Calculated properties

formula	space group	system	theory	remark	result	experiment
alpha-copper(I) tetrachloroaluminate	-	neutral vacancy on the copper sublattice, relative to the pure elements, supercell of 24 atoms	DFT (r2SCAN)	-	defect formation enthalpy ΔHf 0.51 eV	-
InAl3Ga2As6	P3m1	-	DFT (LDA)	doubtful: it includes the strain energy of another functional's geometry	excess enthalpy over a mechanical mixture of P3m1 InGa5As6 and P3m1 InAl5As6 0.984 meV atom⁻¹	-
K4HgAsP	R3m	-	DFT-PBEsol	-	density 3.042 g cm⁻³; avg. NN distance rNN 2.928 Å; unit-cell edge length a 5.661 Å; c lattice constant 27.30 Å; mean shortest distance from As to any other atom 2.488 Å; mean shortest distance from P to any other atom 2.387 Å	-
Ba2OS	R-3m	(11-20) surface, 4.1 Å film	HSEsol	-	EA 1.34 eV	-
TaRuCo2	P4/mmm	neutral vacancy on the cobalt sublattice, relative to the pure elements, supercell of 32 atoms	DFT (r2SCAN)	-	defect formation enthalpy ΔHf 2.06 eV	-
CsRb2Ga9	I-4m2	-	DFT-PBE	-	density 4.833 g cm⁻³; avg. NN distance rNN 2.869 Å; unit-cell edge length a 6.436 Å; c lattice constant 15.45 Å; average distance from Rb to its 16 nearest neighbors 3.818 Å; average distance from Cs to its 16 nearest neighbors 3.798 Å	-
ordered CdS0.6Se0.4	I-4m2	-	DFT (r2SCAN)	-	calculated largest energy gap near the Fermi level 1.244 eV; calculated HOMO-LUMO gap 1.244 eV	-
Hf2TiS6	C2/m	-	DFT (r2SCAN)	doubtful	effective mass of electrons 0.71 m_e	-
ZrSnS2Se2	Pm	2D slab, number of layers: 1	hybrid DFT (HSE06)	-	calculated band-gap energy 0.32 eV	-
TiTa2NbO8	Imm2	(010) surface, 6.9 Å film	DFT (r2SCAN)	doubtful: it includes the strain energy of another functional's geometry	surface energy per unit area 0.92 J/m^2	-
Ti3CrFe4S8	P-3m1	-	DFT (LDA)	-	density of states within about 0.4 eV of the Fermi energy 0.933 states/eV per atom; spin polarization near the Fermi level -42.34 %; maximum local spin moment 2.505 μ_B	-
Pb3STe2	I4/mmm	(1 0 0) facet, 4.5 Å thick	r2SCANh	-	VBM depth below vacuum 5.09 eV	-
In5GaP6	Pm	-	HSE06@PBE	-	calculated band-gap energy 1.52 eV	-
Hf3S5Se	Cm	sheet, 1 layer	r2SCAN+D3(BJ)	-	EA 5.01 eV	-
2H-tungsten disulphide	-	2D slab, number of layers: 1	DFT (LDA)	-	EA 3.95 eV	WS2 (R3m): electron affinity = 3.62 eV (film, 1 layer, inverse photoemission with UPS)
In3NPAs	P3m1	-	DFT-PBE	-	formation enthalpy 0.04 eV per atom	-